N3SeS4Cl5 (P21/c): theory against experiment

Volume. Experiment gives 23.00 Å³/atom (diffraction). Calculations give 22.45 Å³/atom with r2SCAN+rVV10.